Computed values

crystal	space group	functional	result	experiment
Chevrel-phase KMo6S8	-	DFT-r2SCAN	transport spin polarization (negative if minority spins dominate) 8 %; minimum plasma frequency over all directions 1.37 eV; maximum plasma frequency over all directions 1.42 eV; resistivity scaling figure of merit ρ0 × λ 45.7 10⁻¹⁶ Ω m²; ρ × λ (best axis) 45.2 10⁻¹⁶ Ω m²; resistivity × electron MFP, worst axis 46.8 10⁻¹⁶ Ω m²	-
chalcopyrite ZnSnSb2	-	DFT-r2SCAN	calculated electronic band gap 0.18 eV	band gap 0.4 eV
CaZn2Si2	I4/mmm	PET-OMAD, quasi-harmonic to first order, on a structure that the potential relaxed and DFT didn't	average linear thermal expansion coefficient at 300 K (machine-learning potential) 19.1 ×10⁻⁶ K⁻¹; average Grüneisen parameter at 300 K from a machine-learning potential 1.93; thermal pressure coefficient at 300 K from a machine-learning potential 4.17 MPa/K; axial thermal expansivity along a at T = 300 K using a machine-learned force field 10.6 ×10⁻⁶ K⁻¹; linear thermal expansion coefficient along the b axis at 300 K from a machine-learned potential 10.6 ×10⁻⁶ K⁻¹; axial thermal expansivity (1/c)(dc/dT) at 300 K from an ML potential 36.2 ×10⁻⁶ K⁻¹	-
B2 TlCl	-	DFT-r2SCAN	total (electronic + ionic) dielectric constant 61.2	static permittivity 32.2 (293 K, at 1 to 100 kHz)